Simulation summary

When AlCNb$_{2}$ MAX phase in #194 is calculated with HSEsol, the bulk modulus is 191 GPa. As measured, AlCNb2 (P63/mmc) has a bulk modulus of 209 GPa (diamond-anvil cell X-ray diffraction).

When FeOCl (iron oxychloride) in #59 is calculated with optB86b-vdW, the bulk modulus is 41 GPa. Experimentally, FeOCl (Pmmn) has a bulk modulus of 45 GPa (FeOCl type, 6 K, XRD equation of state).

We ran BLYP on spodumene (AlLiO$_{6}$Si$_{2}$) and found that its bulk modulus is 119 GPa. Experimentally, it has a bulk modulus of 123.5 GPa (spodumene, single crystal, 298 K, adiabatic).

We ran revTPSS on YCrO$_{4}$ (yttrium chromate(V)) in #141 and found that its bulk modulus is 129 GPa. Experiment gives YCrO4 (I41/amd) a bulk modulus of 136 GPa (zircon, powder, 300 K, high-pressure XRD).

When NaBrO3 (sodium bromate) in P2_13 is calculated with optB86b-vdW, the bulk modulus is 32 GPa. When it is measured, the bulk modulus is 30.8 GPa (298 K, adiabatic).

When ZnCr$_{2}$O$_{4}$ (zinc chromite) in #227 is calculated with DFT (r2SCAN), the bulk modulus is 200 GPa. Measurements on it find a bulk modulus of 183.1 GPa (spinel).

When half-Heusler titanium nickel tin in #216 is calculated with B3LYP, the bulk modulus is 127 GPa. In the lab, TiNiSn (F-43m) shows a bulk modulus of 124.9 GPa.

We ran HSE06+D3 on MgCr$_{2}$O$_{4}$ (magnesium chromite) in #63 and found that its bulk modulus is 218 GPa. Measurements on it find a bulk modulus of 185.4 GPa (with its pressure derivative fixed at 4, by x-ray diffraction under pressure).

We ran DFT (r2SCAN) on RhSb$_{3}$ (rhodium triantimonide) in #204 and found that its bulk modulus is 98 GPa. When it is measured, the bulk modulus is 95 GPa (skutterudite).

We ran PET-OMat, Reuss's bound at 300 K, on a structure that the potential relaxed and DFT didn't on hcp erbium and found that its bulk modulus is 37 GPa. Experiment gives Er (P63/mmc) a bulk modulus of 41.1 GPa.

When matlockite-type lead fluorobromide is calculated with PBEsol, Reuss's bound, as under hydrostatic pressure, the bulk modulus is 44 GPa.

We ran RPBE on H$_{2}$Mg$_{7}$O$_{16}$Si$_{4}$ in #5 and found that its bulk modulus is 115 GPa. When Mg1.75SiH0.5O4 (alloy, hydrous wadsleyite, Imma) is measured, the bulk modulus is 153 GPa (single crystal, 298 K, K0' fixed at 4, X-ray diffraction).

We ran HSE06+D3 on AlB2-type hafnium diboride and found that its bulk modulus is 276 GPa. In the lab, it shows a bulk modulus of 282 GPa (powder, radial X-ray diffraction under pressure).

We ran r²SCAN0 on wurtzite aluminum nitride and found that its bulk modulus is 222 GPa. In the lab, it shows a bulk modulus of 207.9 GPa (hexagonal).

When CeAl$_{2}$ (cerium dialuminide) in #227 is calculated with DFT (LDA), the bulk modulus is 82 GPa. Measurements on it find a bulk modulus of 69 GPa.

When L12 AlZr$_{3}$ is calculated with RPBE, the bulk modulus is 95 GPa.

When bcc cesium (r2SCAN-optimized structure) is calculated with RPA, the bulk modulus is 2 GPa. Measurements on it find a bulk modulus of 1.63 GPa (298 K).

When B2 cobalt aluminide in #221 is calculated with BLYP, the bulk modulus is 165 GPa. In experiments on it, the bulk modulus is 162 GPa.

We ran HSE06+D3 on O'3-sodium nickel oxide in #12 and found that its bulk modulus is 142 GPa. As measured, NaNiO2 (C2/m) has a bulk modulus of 119.6 GPa (monoclinic Jahn-Teller distorted layered, 290 K, high-pressure neutron powder diffraction).

When ε-iron monosilicide in #198 is calculated with vdW-DF-cx, the bulk modulus is 231 GPa. In the lab, it shows a bulk modulus of 172 GPa (B20, powder, X-ray diffraction in multianvil apparatus).

We ran DFT (PBE) on Bi$_{2}$Ge$_{3}$O$_{9}$ in #176 and found that its bulk modulus is 37 GPa.

We ran vdW-DF-cx on hcp zinc in #194 and found that its bulk modulus is 78 GPa. Experiment gives it a bulk modulus of 69.4 GPa (hcp, polycrystal, 293 K).

When B2 NiAl in Pm-3m is calculated with r²SCAN+D4, the bulk modulus is 182 GPa. Experimentally, NiAl (Pm-3m) has a bulk modulus of 166 GPa.

When δ-dinickel silicide is calculated with r²SCAN+D3, the bulk modulus is 226 GPa. Measurements on it find a bulk modulus of 147 GPa (orthorhombic Pbnm, x-ray diffraction).